DFT results

Formula & Symmetry & System & Functional & Theoretical E$_{gap}$ [eV] & expt. \\
\hline
GaFe$_3$Zr$_2$ & P6$_3$/mmc & - & revTPSS & 0.00 & - \\
Ni$_2$PtFe & Pmma & - & r²SCAN+rVV10 & 0.00 & - \\
Si$_5$CGe$_4$ & Imm2 & +1% isotropic strain within the (001) plane & DFT (PBE) & 0.00 & - \\
GaInO$_3$ & R$\bar{3}$ & - & GW (G₀W₀@PBE) & 3.07 & GaInO3 (β-Ga2O3 type, C2/m): band gap 3.3 eV (approximate) \\
PtIr$_2$TiSi$_4$ & Pm & - & optB88-vdW & 0.00 & - \\
WMoO6 & Pm & +2% biaxial strain in the (001) plane & DFT-LDA & 1.60 & - \\
Rb2SeCl3I3 & R3m & at 4 GPa & hybrid DFT (HSE06) & 1.58 & - \\
CoW$_2$B$_2$ & Immm & at p = 6 GPa & DFT (PBEsol) & 0.00 & - \\
NbNaO$_3$ & R3m & -0.75% isotropic strain within the (0001) plane & hybrid DFT (HSE06) & 3.79 & unstrained NbNaO3 (Pbcm): band gap 3.4 eV (photoconductivity) \\
Fe$_6$ZrSi$_6$ & Cmmm & uniaxially strained by +1.5% along [1$\bar{1}$00] & DFT (r2SCAN) & 0.00 & - \\
MoZrLi$_2$O$_6$ & R3 & - & GW (G₀W₀@PBE) & 4.09 & - \\
Ti$_2$ZrPb$_3$O$_9$ & P4mm & - & hybrid DFT (HSE06) & 2.89 & - \\
TiPbBaO$_4$ & I4mm & - & HSEsol & 2.75 & - \\
V$_6$CN$_5$ & P2/m & +1% isotropic strain within the (001) plane & optB86b-vdW & 0.00 & - \\
ordered Sc$_{0.5}$Ga$_{0.5}$N & R$\bar{3}$m & +0.5% isotropic strain within the (0001) plane & DFT-LDA & 1.36 & - \\
Y6ScAlN8 & C2/m & - & mBJ & 1.13 & - \\
ZrLa$_2$PbO$_6$ & I$\bar{4}$2m & - & DFT (PBE) & 1.23 & - \\
HgS & P6$_3$mc & +2.25% biaxial strain in (0001), no Poisson relaxation & B3PW91 & 0.00 & unstrained HgS (P3121): band gap 2.0 eV (red form) \\
wüstite (FeO) & - & +1.6% isotropic strain within the (111) plane & DFT (PBEsol) & 0.00 & - \\
Hf3NiSi4 & Pm & +0.75% biaxial strain in the (010) plane & DFT (PBEsol) & 0.00 & - \\
PdNiSi & Amm2 & - & DFT (PBE) & 0.00 & - \\
columbite TiO$_2$ & - & uniaxially strained by -0.5% along [001] & GFN1-xTB (tight binding) & 2.04 & TiO2 (Pbcn): optical gap 3.18 eV (nanostructure, roughly, taken as an indirect gap, at an unstated temperature, by EELS and diffuse reflectance, on a nanocrystalline powder) \\
ReSSe & P$\bar{3}$m1 & - & PBE+D3(BJ) & 0.00 & ReSSe (alloy, P-1): optical gap 1.39 eV (exciton peak in optical absorption) \\
ordered Ga$_{0.5}$Al$_{1.5}$O$_3$ & R$\bar{3}$ & R$\bar{3}$ configuration, 12% heteroatomic pairs & HSE06@PBE & 6.34 & Ga0.5Al1.5O3 (alloy, R-3c): band gap 7.88 eV (film, XPS energy-loss onset) \\